Calculated properties

Mg₂CuAlSe₄ in I4̄2m, +3% biaxial strain parallel to (100) | DD-r2SCANH | calculated band gap 3.15 eV
BeHgMg₂S₄ in R3m | evGW0@PBEsol | calculated band gap 2.35 eV
TiCoSi in P4/nmm, external pressure of 5 GPa | r2SCAN | calculated band gap 0.00 eV
Nb₃Mo₃NiAl in Pmm2 | PBEsol | calculated band gap 0.00 eV
MgIn₂SnAs₄ in I4̄2m, external pressure of 2 GPa | PBE0+SOC | calculated band gap 1.53 eV
SrZrP₂O₈ in C2/m | HSE06 | calculated band gap 5.94 eV
TiZr₂Pt in Ama2 | r2SCAN+SOC | calculated band gap 0.00 eV
GaAl₂N₃ in Immm, -1.6% [010] uniaxial strain | HSE06 | calculated band gap 4.20 eV; vs experimental value: GaAl2N3 (alloy, P63mc): band gap = 4.87 eV (film, optical transmittance and reflectance)
Zn5Ge in C2/m | HSE06 | calculated band gap 0.00 eV
Au₃SbSe₄ in I4̄2m | MS-PBEl | calculated band gap 0.00 eV
Sc₅YN₆ in Pmmm | HSE06 | calculated band gap 0.92 eV
WSTe in R3m, +2% biaxial strain parallel to (0001) | HSE06+D3(BJ) | calculated band gap 0.57 eV
AuGaTe₂ in P1, -0.5% biaxial strain parallel to (001) | TASK | calculated band gap 0.80 eV
Cd₅ZnS₄Se₂ in P3m1 | LDA | calculated band gap 0.44 eV
Cd₆TiO₈ in Fm3̄m | HSE06 | calculated band gap 1.43 eV
WSe3 in P21/c | r2SCAN | calculated band gap 0.00 eV
LiYRhP in F4̄3m | vdW-DF | calculated band gap 0.34 eV
ZrTiN₂ in P4/mmm | LDA | calculated band gap 0.00 eV
InTaO₄ in Cmmm, +1% [100] uniaxial strain | DD-RSH-CAM | calculated band gap 4.97 eV
CaZrN2 in R-3m | HSE06 | calculated band gap 1.38 eV
Ba₂MgAl₂As₄ in C2/m | HSE03 | calculated band gap 0.72 eV
SrAgIn in Imm2 | MVS | calculated band gap 0.00 eV
MgCu₂GeSe₄ in I4̄2m, +3% [001] uniaxial strain | revPBE0 | calculated band gap 1.83 eV
GaSbOS₂ in P4/nmm | rMS-RPBEl | calculated band gap 0.00 eV